crystal  space group  system  theory  remark  result  observed
La4O4(Se2)(SeO3)  P-1  -  DFT (r2SCAN)  -  shear elastic modulus 33 GPa; elastic modulus (E) 86 GPa  -
Ta$_5$Mg$_2$Li$_6$Sb$_5$O$_{30}$  P1  -  r²SCAN, static, by perturbation theory  -  d$_{powder}$(ω = 0) 1.24 pm/V; maximum static nonlinear optical coefficient d over all directions for parallel polarisations 2.58 pm/V  -
AgCuP$_4$  P2$_1$  temperature: 600, bands: hse06, carriers: holes, doping: 19  phonons at Γ and the response to a field (r²SCAN)  -  AMSET input static dielectric constant ε$_0$ 14.3; effective polar-optical-phonon (POP) energy 15 meV  -
TiMnSiO$_5$  P-1  -  r²SCAN+U  without LO-TO splitting  highest-frequency Γ mode without LO–TO splitting 993 cm-1  -
CaHfB$_2$O$_6$(01-12) surface  R-3  -  DFT (r2SCAN)  -  E$_{surf}$ 0.8 J m⁻²  -
AlGaCa$_2$O$_5$(010) surface  Ima2  -  DFT (r2SCAN)  -  E$_{surf}$ 1.4 J m⁻²  -
CaNa$_3$B$_6$C$_6$  P312  -  DFT (r2SCAN)  -  shear elastic modulus 83 GPa; elastic modulus (E) 206 GPa  -
Pt$_2$LaCa$_7$(11-1) surface  C2/m  -  DFT (r2SCAN)  -  WF 2.7 eV  -
YRu2Sb  Fm-3m  -  DFT (r2SCAN)  -  magnetic moment per atom 0.0 Bohr magnetons per atom  -
Tm$_2$CuS$_2$O$_{14}$Te$_2$  P-1  -  Boltzmann equation in r²SCAN+U  -  wave-like tunneling fraction of the lattice thermal conductivity at room temperature from the Boltzmann transport equation with r2SCAN+U 14.67 %; average phonon linewidth-to-frequency ratio at room temperature from the Boltzmann transport equation with r2SCAN+U 2.64 %  -
rocksalt SrTe  Fm-3m  -  r²SCAN+rVV10  -  bulk modulus B 37 GPa  bulk modulus 40 GPa (powder, high-pressure X-ray diffraction)
Ta$_2$AlO$_6$  P4$_2$/mnm  -  r²SCAN+rVV10  -  site magnetic moment (max.) 0.18 μB; saturation magnetization 0.00 T; FM stabilisation energy against the most favourable competing order -11 meV per magnetic atom  -
HgErRbCl$_6$  P312  -  hybrid DFT (HSE06)  4f levels left out  theoretical energy band gap 4.1 eV  -
CeBa$_2$S$_4$  Pbam  -  hybrid DFT (HSE06)  -  theoretical direct band gap 2.39 eV  -
InPbSeI  R3m  -  r²SCAN+rVV10  -  mean atomic volume 34 Å3/atom  -
Mg4RhPtAgCd  P4/mmm  -  DFT (r2SCAN)  -  mass density 7.59 g/cc; energy above the convex hull of competing phases 28 meV per atom; cohesive energy per atom 3.18 eV/atom; D(E$_F$) 0.34 per eV per atom  -
InAu$_2$Dy$_2$  P4/mbm  -  DFT (r2SCAN)  -  shear elastic modulus 36 GPa; elastic modulus (E) 95 GPa  -
ordered LiMgGa$_{0.5}$Al$_{0.5}$N$_2$  P2$_1$  -  r²SCAN+rVV10  -  ΔH$_f$ -0.9 eV/atom  -
Al$_3$ScC$_3$  P6$_3$/mmc  -  r²SCAN+rVV10  -  theoretical direct band gap 1.71 eV  -
NbNOF$_6$(310) surface  I2$_1$3  -  r²SCAN+rVV10  -  E$_{surf}$ 0.2 J m⁻²  -
ZnLa$_2$BaTe$_5$  I4/mcm  -  DFT (r2SCAN)  -  magnetic moment per atom 0.0 Bohr magnetons per atom  -
TaTi$_2$BiNa$_2$O$_3$F$_{12}$  Cc  -  r²SCANh  -  theoretical band gap including spin-orbit coupling 4.87 eV; mass density 4.43 g/cc; energy above the convex hull of competing phases 32 meV per atom  -
Ta$_2$Ti$_2$N$_5$  C2/m  -  r²SCAN, from the optical spectrum  -  ω$_p$,intra 4.95 eV  -
InGa3N4  P-43m  -  DFT (r2SCAN)  -  mean atomic volume 12 Å3/atom  -